First-principles data

Task: estimate the SevenNet-0 (machine-learned potential) result for NiFeMn in P3m1 (remark: without LO-TO splitting).
Answer: highest zone-center phonon 429 cm⁻¹

Task: estimate the PET-OMAD-S (machine-learned potential) result for ZnSiN$_{2}$ in R3m (+1.6% (0001) biaxial strain, out-of-plane dimension fixed) (remark: without LO-TO splitting).
Answer: highest zone-center phonon 988 cm⁻¹

Task: estimate the PBE+D3(BJ) result for beta-MgCl$_{2}$ in P-3m1 (remark: without LO-TO splitting).
Answer: highest zone-center phonon 349 cm⁻¹

Q: What does DFT (PBEsol) give for ZnSe (+2.4% equibiaxial strain in (001)) (remark: without LO-TO splitting)?
A: The highest zone-center phonon is 203 cm⁻¹.
When unstrained ZnSe (zinc blende, F-43m) is measured, the highest zone-centre phonon is 205 cm⁻¹ (powder, 300 K, Raman scattering).

Q: What does PET-MAD-S 1.6 (machine-learned potential) give for LaH$_{2}$ in Fm-3m (keeping the LuH$_{2}$ lattice) (remark: without LO-TO splitting)?
A: The highest zone-center phonon is 1413 cm⁻¹.

Task: estimate the DFT (PBEsol) result for ordered ZnSe$_{0.25}$S$_{0.75}$ in P-43m (at 10 GPa) (remark: without LO-TO splitting).
Answer: highest zone-center phonon 365 cm⁻¹

Task: estimate the PET-OMAD-S+D3(BJ) (machine-learned potential) result for Si5C4Ge in I-4 (+1% biaxial strain in the (001) plane) (remark: without LO-TO splitting).
Answer: highest zone-center phonon 768 cm⁻¹

Task: estimate the DFT (PBE) result for ordered Si$_{0.5}$Ge$_{0.5}$O$_{2}$ in Cmmm (remark: without LO-TO splitting).
Answer: highest zone-center phonon 846 cm⁻¹

Q: What does PET-OMat-S (machine-learned potential) give for Sn$_{2}$NiFe in P6/mmm (remark: without LO-TO splitting)?
A: The highest zone-center phonon is 262 cm⁻¹.

Task: estimate the PET-OMat-S (machine-learned potential) result for ordered Ta$_{0.5}$Nb$_{0.5}$Ru$_{3}$ in P4/mmm (remark: without LO-TO splitting).
Answer: highest zone-center phonon 196 cm⁻¹

Q: What does DFT (PBEsol) give for Ge in P6$_{3}$/mmc (remark: without LO-TO splitting)?
A: The highest zone-center phonon is 121 cm⁻¹.
Experiment gives Ge (P63/mmc) a highest zone-centre phonon of 299 cm⁻¹ (4-layer polytype, powder, Raman).

Q: What does DFT (PBEsol) give for GeSiN$_{2}$O in Cc (remark: without LO-TO splitting)?
A: The highest zone-center phonon is 979 cm⁻¹.

Task: estimate the PET-OMat-S (machine-learned potential) result for NiIrGe$_{2}$ in Pmn2$_{1}$ (remark: without LO-TO splitting).
Answer: highest zone-center phonon 272 cm⁻¹

Q: What does PET-OMAD-S (machine-learned potential) give for chalcopyrite GaCuSe$_{2}$ (+1.6% equibiaxial strain in (001)) (remark: without LO-TO splitting)?
A: The highest zone-center phonon is 233 cm⁻¹.
In the lab, unstrained GaCuSe2 (I-42d) shows a highest zone-centre phonon of 257 cm⁻¹ (polarised infrared reflectivity).

Q: What does DFT (r2SCAN) give for trigonal Te in P3121 (remark: doubtful: it relaxed to a cell whose proportions differ from the given one's by over 8%; without LO-TO splitting)?
A: The highest zone-center phonon is 142 cm⁻¹.
In the lab, it shows a highest zone-centre phonon of 142 cm⁻¹ (Raman).

Task: estimate the DFT (PBEsol) result for a 2D form of GaI$_{3}$ (keeping the InI$_{3}$ lattice) (remark: without LO-TO splitting).
Answer: highest zone-center phonon 208 cm⁻¹

Task: estimate the MACE-MPA-0+D3(BJ) (machine-learned potential) result for CuSO$_{3}$ in P2$_{1}$/m (remark: without LO-TO splitting).
Answer: highest zone-center phonon 920 cm⁻¹

Q: What does GFN1-xTB (tight binding) give for GeSi3 in P3m1 (on the lattice of SnSi3) (remark: without LO-TO splitting)?
A: The highest zone-center phonon is 392 cm⁻¹.
In experiments on Si0.75Ge0.25 (diamond-type random alloy, Fd-3m), the highest zone-centre phonon is 502 cm⁻¹ (film, 300 K, Raman scattering).

Q: What does PET-OMAD-S (machine-learned potential) give for CrLa$_{2}$O$_{6}$ in I-42m (remark: without LO-TO splitting)?
A: The highest zone-center phonon is 914 cm⁻¹.
As measured, CrLa2O6 (C2/c) has a highest zone-centre phonon of 921 cm⁻¹ (powder, Raman).

Q: What does MACE-MPA-0 (machine-learned potential) give for Pd$_{4}$GeV in P-6m2 (remark: without LO-TO splitting)?
A: The highest zone-center phonon is 193 cm⁻¹.

Q: What does DFT (r2SCAN) give for α-Mg$_{3}$Sb$_{2}$ (-0.75% equibiaxial strain in (0001)) (remark: without LO-TO splitting)?
A: The highest zone-center phonon is 254 cm⁻¹.

Task: estimate the DFT (PBE) result for In2Sn5 in C2/m (remark: without LO-TO splitting).
Answer: highest zone-center phonon 96 cm⁻¹

Task: estimate the DFT (PBEsol) result for alpha-Ga (remark: doubtful: the k-mesh, or the interpolation on it, may be too coarse; without LO-TO splitting).
Answer: highest zone-center phonon 239 cm⁻¹
Experimentally, it has a highest zone-centre phonon of 246 cm⁻¹ (Raman scattering).

Task: estimate the PBE+D3(BJ) result for In8TeSSe6 in R3m (remark: without LO-TO splitting).
Answer: highest zone-center phonon 261 cm⁻¹

Task: estimate the MACE-MPA-0 (machine-learned potential) result for MoHfCN in P3m1 (remark: without LO-TO splitting).
Answer: highest zone-center phonon 484 cm⁻¹

Task: estimate the EAM (force field) result for NiPt$_{2}$Co$_{6}$Fe$_{5}$ in P4mm (remark: without LO-TO splitting).
Answer: highest zone-center phonon 294 cm⁻¹

Task: estimate the SevenNet-0 (machine-learned potential) result for RuAgCo in I4mm (remark: without LO-TO splitting).
Answer: highest zone-center phonon 251 cm⁻¹

Q: What does PET-OMat-S (machine-learned potential) give for W6CdSnSe6 in P-6 (remark: without LO-TO splitting)?
A: The highest zone-center phonon is 231 cm⁻¹.

Q: What does DFT (PBE) give for Al$_{3}$As$_{2}$Sb in P3m1 (-1.5% equibiaxial strain in (11-20)) (remark: without LO-TO splitting)?
A: The highest zone-center phonon is 369 cm⁻¹.

Q: What does DFT (PBEsol) give for ordered Sn$_{0.5}$Si$_{0.5}$C in R3m (remark: without LO-TO splitting)?
A: The highest zone-center phonon is 807 cm⁻¹.

Task: estimate the SevenNet-l3i5 (machine-learned potential) result for ordered Sn$_{0.25}$Ge$_{0.375}$Si$_{0.375}$ in P3m1 (remark: without LO-TO splitting).
Answer: highest zone-center phonon 391 cm⁻¹

Task: estimate the optB88-vdW result for zinc-blende InSb in F-43m (+2% uniaxial strain along [001]) (remark: without LO-TO splitting).
Answer: highest zone-center phonon 168 cm⁻¹
In the lab, unstrained InSb (F-43m) shows a highest zone-centre phonon of 179.5 cm⁻¹ (300 K, THz-TDS and far-FTIR reflectivity).